DFT results

| crystal | space group | system | theory | enthalpy of formation [eV per atom] | measured |
|---|---|---|---|---|---|
| La7Mg2N8 | #166 | - | r2SCAN | -1.22 | - |
| CrTiTaO6 | P312 | - | r2SCAN | -2.97 | - |
| YCu2Ge2 | #139 | - | r2SCAN | -0.55 | - |
| CrB-type ScSi | - | - | r2SCAN | -0.87 | - |
| YGa | #63 | - | r2SCAN | -0.77 | formation enthalpy = -140 kJ/mol (powder, high-temperature direct synthesis calorimetry) |
| Be2GeS4 | #31 | - | r2SCAN | -0.82 | - |
| WSeS | P-6m2 | - | HSE06+D3 | -0.76 | - |
| ScAl3N4 | Pmn21 | - | PBEsol | -1.50 | - |
| KYTe4 | P4/nbm | - | r2SCAN+rVV10 | -1.10 | - |
| GaAl2N3 | #186 | - | HSE06 | -1.19 | - |
| BiS2 | C2/m | - | r2SCAN+rVV10 | -0.37 | - |
| TmRhTe | #216 | - | r2SCAN+rVV10 | -1.26 | - |
| Mn3Cu2As3 | #139 | - | r2SCAN | -0.28 | - |
| Na2NiTe2 | #71 | spin-unpolarized | r2SCAN+rVV10 | -0.64 | - |
| Bi3ScS6 | #148 | - | r2SCAN+rVV10 | -0.83 | - |
| Zn2NiSeO6 | #15 | - | r2SCAN+U | -1.24 | - |